{"compound": "orthorhombic O4 Sc1 W1", "space_group": "Cmmm", "method": "RPA@r2SCAN", "formation enthalpy [eV atom⁻¹]": -2.8}
{"compound": "tetragonal ordered AlAs0.8Sb0.2", "space_group": "I-4", "method": "GFN1-xTB (tight binding)", "incompressibility [GPa]": 68}
{"compound": "rhombohedral Al2 I6 Sn1", "space_group": "R3", "method": "rVV10", "electron effective mass m* [m0]": 1.32}
{"compound": "cubic Ni3 Ta1", "space_group": "Pm-3n", "method": "PET-OMat-S (machine-learned potential)", "mean atomic volume [Å3/atom]": 13, "measured": "Ni3 Ta1 (Pmmn): volume 12.22 Å³/atom (diffraction)"}
{"compound": "rhombohedral C3 Si5", "space_group": "R3m", "system": "uniaxially strained by +2% along [0001], zero transverse strain", "method": "MACE-MPA-0 (machine-learned potential)", "remark": "without LO-TO splitting", "highest-frequency Γ mode without LO–TO splitting [cm^-1]": 652}
{"compound": "rhombohedral Au1 Ga2 La1", "space_group": "R-3m", "system": "+3% (0001) biaxial strain, out-of-plane dimension fixed", "method": "DFT-PBEsol", "lowest q = 0 optical phonon frequency ν_opt (minus sign if imaginary) [cm^-1]": 64.70}
{"compound": "NaCl-type BaO", "method": "DSH", "calculated band gap [eV]": 4.5, "measured": "band gap 4.0 eV (rocksalt)"}
{"compound": "CoNi2", "space_group": "I4/mmm", "system": "-0.5% biaxial strain in the (001) plane", "method": "PBEsol+DMFT", "calculated band gap [eV]": 0.0}
{"compound": "orthorhombic C4 V1 Zr3", "space_group": "Cmmm", "method": "BLYP", "calculated band gap [eV]": 0.0}
{"compound": "rhombohedral Na5 Sn2", "space_group": "R-3m", "method": "SevenNet-0 (machine-learned potential)", "formation enthalpy [eV atom⁻¹]": -0.2}
{"compound": "MnAu5", "space_group": "P-62m", "system": "at 9 GPa", "method": "DFT-PBEsol", "mean atomic volume [Å3/atom]": 16}
{"compound": "orthorhombic Cu3 Rh1 Sc2 Si4", "space_group": "C222", "method": "DFT-PBEsol", "calculated band gap [eV]": 0.0}
{"compound": "monoclinic F1 K1 N2 Rb1", "space_group": "C2/m", "method": "DFT-PBEsol", "formation enthalpy [eV atom⁻¹]": -1.2}
{"compound": "trigonal C5 Si2 Ta2 Ti1", "space_group": "P3m1", "method": "PET-MAD-S 1.6 (machine-learned potential)", "lowest q = 0 optical phonon frequency ν_opt (minus sign if imaginary) [cm^-1]": 76.81}
{"compound": "tetragonal ordered Ba0.5Ca0.5Sr2InO", "space_group": "I4/mmm", "method": "vdW-DF3-opt1", "mean atomic volume [Å3/atom]": 27}
{"compound": "D019 YAl3", "space_group": "P63/mmc", "method": "DFT-PBEsol", "mean atomic volume [Å3/atom]": 19}
{"compound": "monoclinic Al1 B2 N3", "space_group": "Cm", "system": "under an applied pressure of 5 GPa", "method": "rev-vdW-DF2", "remark": "without LO-TO splitting", "highest-frequency Γ mode without LO–TO splitting [cm^-1]": 1313}
{"compound": "wurtzite MgSe", "space_group": "P63mc", "system": "+2.4% biaxial strain in the (10-10) plane, other dimensions held", "method": "WC", "strain energy E_s [meV per atom]": 9.322, "mean biaxial stress (tension positive) [GPa]": 2.285}
{"compound": "Cs2Na2OAt2", "space_group": "I4/mmm", "method": "DFT-PBEsol", "elastic stiffness c33 [GPa]": 19.02, "elastic stiffness c44 [GPa]": 1.11, "Poisson's ratio (Hill)": 0.331}
{"compound": "tetragonal Cd1 Hf1 Ru2", "space_group": "P4/mmm", "method": "DFT-PBEsol", "elastic stiffness c12 [GPa]": 104.2, "elastic stiffness c13 [GPa]": 168.7, "elastic stiffness c33 [GPa]": 260.2, "elastic stiffness c44 [GPa]": 115.0, "largest local magnetic moment (spin contribution) [Bohr magnetons]": 0.258, "polarization-averaged intraband plasma energy [eV]": 4.724}
{"compound": "rhombohedral K1 O1 Rb1", "space_group": "R-3m", "method": "AM05", "calculated band gap [eV]": 1.8}
{"compound": "tetragonal Cd1 P2 Si1", "space_group": "I-42d", "system": "uniaxially strained by +0.5% along [100]", "method": "DFT-HSE06", "calculated band gap [eV]": 2.0, "measured": "unstrained Cd1 P2 Si1 (chalcopyrite, I-42d): band gap 2.2 eV (298 K)"}
{"compound": "tetragonal Nb2 Pt1", "space_group": "I4/mcm", "system": "biaxial ε_∥ = -0.8%, (001) plane", "method": "DFT-r2SCAN", "mean atomic volume [Å3/atom]": 18}
{"compound": "cubic Rh1 Ta2 W1", "space_group": "Fm-3m", "method": "DFT (LDA)", "elastic stiffness c44 [GPa]": 110.9, "Poisson's ratio (Hill)": 0.333, "longitudinal sound velocity v_l (polycrystalline) [km s⁻¹]": 4.936, "polycrystalline transverse sound velocity [km s⁻¹]": 2.470, "Debye temperature derived from elastic moduli [K]": 328.8}